Computed values

According to vdW-DF-cx, Rb2K2Zn2SnSi (Amm2) (remark: doubtful: it includes the strain energy of another functional's geometry) has a formation energy of -0.13 eV per atom.

At the Stillinger-Weber (force field) level, Cd6Zn4SeSTe8 (P1) (+1% biaxial (001) strain at constant perpendicular cell length) shows an E_strained − E_unstrained of 2.147 meV per atom and an avg. in-plane stress (+ = tension) of 1.129 GPa.

According to Stillinger-Weber (force field), Zn2SSe (Cm) (uniaxial strain ε = +0.5% along [100]) has an atomic volume of 21.5 Å3/atom.

Experimentally, unstrained NiTlF3 (6H, P63/mmc) has a saturation moment per atom of 0.084 μB (77 K). At the MS1 level, cubic perovskite NiTlF3 (ε_biax = +2% in the (110) plane) shows a net magnetic moment μ of 0.00 μB per atom.

At the MACE-MPA-0 (machine-learned potential) level, BiFe2SbO8 (Immm) shows an atomic volume of 12.1 Å3/atom.

At the GGA-PBEsol level, Fe2Co4Si3Ge (Pmm2) (+2% uniaxial strain along [001]) shows a net magnetic moment μ of 0.45 μB per atom.

According to r²SCAN, Si4Ge3Sn (Amm2) (remark: doubtful: the gap is so narrow that the bands may be crossed or inverted) has a calculated min. direct gap of 0.388 eV.

According to PET-MAD-S 1.6 (machine-learned potential), Zr3Cd2O8 (C2/m) (ε_biax = +1.5% in the (010) plane) has an E_strained − E_unstrained of 4.162 meV per atom and an avg. in-plane stress (+ = tension) of 3.148 GPa.

At the GGA-PBEsol level, Al4CaSr5 (P4/mmm) shows an electronic density of states near the Fermi level (within about 0.2 eV) of 0.750 states/eV per atom.

At the TASK level, Be2Ge2P3Sb (C2) shows a conduction-band effective mass of 0.39 m0.

At the LDA level, Ga4PAsSb2 (Cm) (remark: doubtful: it includes the strain energy of another functional's geometry) shows a formation energy of -0.20 eV per atom.

At the HSE level, IrPt9Mg2 (P4/mmm) (remark: doubtful) shows an atomic volume of 15.1 Å3/atom.

At the GGA-PBEsol level, In8Co (P-62m) (ε_biax = -1.5% in the (0001) plane) (remark: doubtful) shows an E_strained − E_unstrained of 1.723 meV per atom.

At the HLE16 level, C18H4Cl4As4S4 (P-1) (uniaxial strain ε = +3% along [001]) (remark: doubtful) shows a m_h* (harmonic average over directions) of 2.790 m0.

At the MACE-MPA-0 (machine-learned potential) level, AlIrZrCa (F-43m) shows a Hill shear modulus of 60.06 GPa, a Hill-averaged Young's modulus of 158.6 GPa, an elastic constant C11 of 206.7 GPa, an elastic constant C12 of 117.7 GPa, an elastic constant C44 of 73.42 GPa and an isotropic Poisson ratio (VRH) of 0.321.

According to PET-OMat-S (machine-learned potential), SiN2 (Pa-3) (-2.4% uniaxial strain along [001]) has an E_strained − E_unstrained of 9.314 meV per atom and a σ (uniaxial, tension positive) of -17.06 GPa.

At the evGW@r²SCAN level, SnSi5N8 (Pm) shows a calculated energy band gap of 5.46 eV.

According to GGA-PBEsol, HgZn3SSe3 (Cm) has a calculated min. direct gap of 0.528 eV.

At the GGA-PBEsol level, Ni3Cu3Sc5Mg (Imm2) shows an atomic volume of 15.7 Å3/atom.

According to GGA-PBEsol, AlFe7N2 (P4/mmm) has an atomic volume of 10.1 Å3/atom.

According to HSE, LuCaNaF6 (P3) has a calculated energy band gap of 9.80 eV.

At the vdW-DF-cx level, V2Se5 (Pmmn) shows a calculated energy band gap of 0.24 eV.

At the EAM (force field) level, cubic Laves phase Co2Zr shows a lowest Γ-point phonon frequency excluding acoustic modes (imaginary reported as negative) of 105.1 cm-1.

According to r²SCAN, NiPtCoSi3 (Pmm2) has a unit-cell parameter a of 3.728 Å, a unit cell dimension b of 3.792 Å, a c lattice constant of 5.729 Å, a mass density of 8.139 g/cm3, an average nearest-neighbour interatomic distance of 2.320 Å and a shortest Si–neighbor distance in the first coordination shell of 2.241 Å.

According to GGA-PBEsol, Ga2PdMn (P4/mmm) (remark: not the ground state) has an electronic density of states near the Fermi level (within about 0.2 eV) of 0.442 states/eV per atom, a Fermi velocity averaged over the Fermi surface of 4.244 10⁵ m/s, a spin polarisation of the electronic states near the Fermi level of -36.85 %, a Hill shear modulus of 60.43 GPa, a Hill-averaged Young's modulus of 160.6 GPa and an elastic constant C11 of 272.6 GPa.

At the GGA-PBEsol level, Mg5RhZn (P4/mmm) shows an electronic density of states near the Fermi level (within about 0.2 eV) of 0.427 states/eV per atom, a Hill shear modulus of 26.68 GPa, a Hill-averaged Young's modulus of 68.91 GPa, an elastic constant C11 of 103.9 GPa, an elastic constant C12 of 19.89 GPa and an elastic constant C13 of 45.49 GPa.

According to PET-MAD-S 1.6 (machine-learned potential), InScPt2Ga2 (P-3m1) has a lowest Γ-point phonon frequency excluding acoustic modes (imaginary reported as negative) of 31.91 cm-1.

In experiments on Mn3Pt (Pm-3m), the volume is 14.08 Å³/atom (diffraction). According to GGA-PBEsol, Mn3Pt (Pm-3n) (spins 120° order) has an atomic volume of 12.1 Å3/atom.

According to GGA-PBEsol, Mg2SiS4 (P-3m1) (uniaxial strain ε = -1% along [11-20]) has a conduction-band effective mass of 0.32 m0.

According to r²SCAN, Bi3RuAl2O9 (P-3m1) has a net magnetic moment μ of 0.07 μB per atom.

According to SCAN0, Y2Zr2O7 (yttrium zirconate) (C2/m) has a calculated energy band gap of 6.91 eV.

According to HISS, CaH2Se2 (P-3m1) has a calculated min. direct gap of 4.614 eV.